Formula & Space group & Method & Remark & Result & experiment \\
\hline
BaMn2P2 & I4/mmm & optB88-vdW & - & spin moment of Mn 2.87 μB & ordered moment = 4.2 μB (ThCr2Si2-type tetragonal, powder, for Mn, neutron diffraction) \\
cubic perovskite MnKF$_3$ & #221 & revTPSS & - & spin moment of Mn 4.14 μB & ordered moment = 5 μB (perovskite, for Mn) \\
Heusler Ru2MnGa & Fm-3m & revTPSS & - & spin moment of Mn 2.48 μB & - \\
Pb2MnO4 & P-421c & HSEsol & - & spin moment of Mn 2.54 μB & - \\
tetragonal Mn$_2$Sb & #129 & revPBE & - & spin moment of Mn 3.56 μB & ordered moment = 2.1 μB (for Mn, site I, neutron diffraction) \\
spinel Fe$_2$MnO$_4$ & - & rev-vdW-DF2 & - & spin moment of Mn 2.98 μB; spin moment of Fe 3.56 μB & ordered moment = 4.6 μB (spinel, powder, for Mn, 4.2 K, mean over tetrahedral A site, about 81% Mn, rest Fe, neutron diffraction), ordered moment = 4.6 μB (spinel, for Fe, 4.2 K, octahedral B-site average, about 90% Fe, rest Mn, neutron diffraction) \\
Mn3Ta2O8 & I41/a & vdW-DF-cx & - & spin moment of Mn 4.06 μB & - \\
MnCu$_6$La$_4$S$_{10}$ & #2 & PBE+D3 & D3 may have made this false & spin moment of Mn 4.09 μB & - \\
Mn$_3$Sm$_2$Sb$_4$S$_{12}$ & #12 & r2SCAN0 & 4f moments left out & spin moment of Mn 4.42 μB & - \\
hübnerite (manganese tungsten oxide) & - & DFT-PBEsol & - & spin moment of Mn 3.83 μB & ordered moment = 4.42 μB (for Mn) \\
Sn$_2$Mn & #140 & DFT-PBE & - & spin moment of Mn 2.69 μB & ordered moment = 2.33 μB (for Mn, neutron diffraction) \\
MnSiO$_3$ clinopyroxene & - & DFT-HSE06 & - & spin moment of Mn 4.24 μB & - \\
Mn7SiO12 & I41/acd & HSEsol & - & spin moment of Mn 4.24 μB & - \\
L12 IrMn$_3$ & - & PBE0 & - & spin moment of Mn 4.27 μB & ordered moment = 2.6 μB (L12 (AuCu3 type), for Mn) \\
pyrite-type MnSe$_2$ & #205 & r2SCAN+D4 & - & spin moment of Mn 4.32 μB & ordered moment = 5 μB (cubic, for Mn, 4.2 K) \\
rhodochrosite (manganous carbonate) & R$\bar{3}$c & PBE0 & - & spin moment of Mn 4.32 μB & ordered moment = 5 μB (calcite, for Mn) \\
Mn2ZnAs2 & P-3m1 & vdW-DF3-opt2 & - & spin moment of Mn 3.06 μB & - \\
mullite-type Mn$_2$BiO$_5$ & - & rVV10 & - & spin moment of Mn 2.96 μB & - \\
h-MnHoO$_3$ & - & DFT-PBEsol & 4f moments left out & spin moment of Mn 2.99 μB & ordered moment = 3.5 μB (hexagonal YMnO3 type, for Mn, neutron diffraction) \\
alpha-MnS & - & DFT (LDA) & - & spin moment of Mn 3.20 μB & ordered moment = 5 μB (α, for Mn, 4.2 K) \\
PdMn & #221 & LAK & - & spin moment of Mn 4.25 μB & PdMn (P4/mmm): ordered moment = 4.4 μB (for Mn, neutron diffraction) \\
hauerite (MnS$_2$) & - & HSEsol & - & spin moment of Mn 4.37 μB & ordered moment = 5 μB (for Mn, 4.2 K) \\
cubic elpasolite MnKCs$_2$F$_6$ & - & DFT-r2SCAN & - & spin moment of Mn 3.26 μB & - \\
pyrophanite (TiMnO$_3$) & - & r2SCAN+D4 & - & spin moment of Mn 4.04 μB & ordered moment = 4.6 μB (for Mn, neutron diffraction) \\